HoTi<sub>31</sub>C<sub>31</sub>H (space group #8) by DFT (r2SCAN) -> heat of formation -0.95 eV per atom
Mg<sub>2</sub>Sc<sub>2</sub>Ti<sub>2</sub>O<sub>9</sub> (space group #165) by hybrid DFT (HSE06) -> computed bandgap energy 4.72 eV
MgZn<sub>2</sub>TeSe<sub>2</sub> (space group #119) by a hybrid's calculation of manganese's light (HSE06 ΔSCF on r2SCAN+U's structure, scaled to measurement) -> E<sub>em</sub>(Mn²⁺) 2.18 eV
Cs2Na10Pt13Cu10 (space group C2/m) by DFT (r2SCAN) -> computed bandgap energy 0.00 eV
CaCuSb (11-24) (space group #194) by DFT (r2SCAN) -> ionization potential (IP) 3.87 eV
In4AlN5 (space group C2221) by DFT (r2SCAN) -> mean atomic volume 14.4 A^3/atom
La<sub>9</sub>C<sub>56</sub> (space group #12) by DFT (PBEsol) -> G 74 GPa, elastic modulus 183 GPa
K<sub>2</sub>NaSiH<sub>3</sub>S<sub>2</sub> (space group #108) by HSEsol -> computed smallest direct gap 4.27 eV, density ρ 1.81 g/cc, energy relative to competing phases 69 meV atom⁻¹
LuCuHfS<sub>4</sub> (110) (space group #91) by DFT (r2SCAN) -> surface energy σ 0.63 J/m²
SrHfO3 (space group Pnma) by G₀W₀@r2SCAN, before the exciton -> computed G0W0 band gap without excitonic effects 6.55 eV
MnO<sub>2</sub> (space group #62) by r2SCAN+U -> mean atomic volume 10.4 A^3/atom [experiment: MnO2 (P42/mnm): volume 9.25 Å³/atom (diffraction)]
Zr(TeO<sub>3</sub>)<sub>2</sub> (space group #4) by r2SCAN, of the electrons alone, at long wavelengths -> birefringence δ 0.234, refraction index 1.995
BaSi2-type BaGe<sub>2</sub> (010) by DFT (r2SCAN) -> surface energy σ 0.51 J/m²
K<sub>2</sub>MgSnO<sub>4</sub> (100) (space group #82) by DFT (r2SCAN) -> r2SCAN E<sub>ad</sub>(H<sub>2</sub>O) -1.28 eV
ReNiSiP (space group P63mc) by DFT (r2SCAN) -> bulk elastic modulus 202 GPa
CsTa18Nb4S4 (space group P4/mmm) by DFT (r2SCAN) -> G 40 GPa, elastic modulus 106 GPa
ZnBeGe<sub>2</sub>N<sub>4</sub> (space group #31) by hybrid DFT (HSE06) -> assured m*<sub>DOS</sub>,e (HSE06) 0.28 m0, smallest HSE06 direct gap between the first and second conduction bands near the band edge (up to 5 eV) 1.55 eV
KV<sub>2</sub>O<sub>5</sub> (space group #14) by DFT (r2SCAN) -> computed bandgap energy 1.27 eV
LiGaGeO<sub>4</sub> (space group #82) by DFT (r2SCAN) -> heat of formation -2.02 eV per atom
NdGaCl<sub>4</sub> (211) (space group #141) by r2SCAN+rVV10 -> surface energy σ 0.25 J/m²
Hg11Cd15Te20Se6 (space group R3m) by r2SCAN+rVV10 -> mean atomic volume 34.1 A^3/atom
LiAl<sub>2</sub>SbO<sub>6</sub> (space group #146) by hybrid DFT (HSE06) -> computed smallest direct gap 5.10 eV, bandgap calculated with spin–orbit coupling (SOC) 5.05 eV
Ti<sub>4</sub>SiN<sub>2</sub> (space group #63) by DFT (r2SCAN) -> bulk elastic modulus 206 GPa
YbMg<sub>2</sub>N<sub>2</sub> (space group #164) by DFT (r2SCAN) -> magnetic moment per atom 0.00 μ_B/atom